{"formula": "lammerite (Cu3(AsO4)2)", "sg": "P21/c", "xc": "DFT (r2SCAN)", "volume [Å^3/atom]": 11.4, "experiment": "volume 11.85 Å³/atom (diffraction)"}
{"formula": "hexagonal ordered InSe0.75S0.25", "sg": "P63mc", "xc": "r2SCAN+rVV10", "volume [Å^3/atom]": 28.7}
{"formula": "rhombohedral Ti3NbC2N2", "sg": "R-3m", "xc": "DFT (PBEsol)", "volume [Å^3/atom]": 9.9}
{"formula": "Cu2Pa4O11", "sg": "C2/c", "xc": "hybrid DFT (HSE06)", "volume [Å^3/atom]": 15.8}
{"formula": "rhombohedral LuIrAl4GeSi", "sg": "R3m", "xc": "DFT (r2SCAN)", "volume [Å^3/atom]": 18.6}
{"formula": "orthorhombic KAgPaAsSe2", "sg": "Cmcm", "xc": "DFT (r2SCAN)", "volume [Å^3/atom]": 27.4}
{"formula": "MgAl4N4", "sg": "R-3m", "xc": "DFT (r2SCAN)", "volume [Å^3/atom]": 11.0}
{"formula": "monoclinic Ag10Ru(PO4)4F", "sg": "C2", "xc": "DFT (r2SCAN)", "volume [Å^3/atom]": 13.7}